Compound, Space group, System, lab value, Functional, Remark, Cell volume per atom [Å^3/atom]
Zr3TiO6Te2, Pm, -, -, PET-OMat-S (machine-learned potential), -, 17.1
Ti3Al, P63/mmc, -0.75% biaxial strain in the (0001) plane, "unstrained Ti3Al (P63/mmc): volume 16.72 Å³/atom (300 K, diffraction)", r2SCAN, -, 16.4
HgZnSSe, P3m1, -4.5% biaxial strain in the (0001) plane, -, PBE, -, 23.7
CoNiSi₂As₂, "R3m, no. 160", -, -, PET-OMat-S (machine-learned potential), doubtful: it relaxed to a cell whose proportions differ from the given one's by over 8%, 14.9
Ca3Ga8, Immm, -1% biaxial strain in the (001) plane, -, r2SCAN, -, 20.9
MgCd2ZnS4, Pmmm, at 6 GPa, -, PBE, -, 17.9
Ag₂AlGaSe₄, "I4̄, no. 82", -, -, r2SCAN, -, 24.7
WMoN2, Pmma, +3% uniaxial strain along [010], -, PBE, -, 10.3
IrCoCu₂Al₄, "Cmm2, no. 35", -, -, MACE-MPA-0 (machine-learned potential), -, 13.0
InN, F-43m, +1.5% uniaxial strain along [110], unstrained InN (P63mc): volume 15.39 Å³/atom (diffraction), PBEsol, -, 15.6
Sc₂InGaS₆, "R3, no. 146", -, -, SevenNet-l3i5 (machine-learned potential), -, 21.2
SnTiC₂, "R3̄m, no. 166", -, -, SevenNet-l3i5 (machine-learned potential), -, 11.7
Th₃Al₂, "P4/mbm, no. 127", -, -, r2SCAN, -, 27.6
Hf₂RuNi, "P4/mmm, no. 123", (001) in-plane biaxial strain of +2%, -, PBE, -, 17.0
ordered Sn₀.₅Ge₀.₅, "I4̄m2, no. 119", -, -, LDA, -, 22.6
SnZnS₂, "Pm, no. 6", +2% uniaxial deformation along [100], -, rVV10, -, 26.3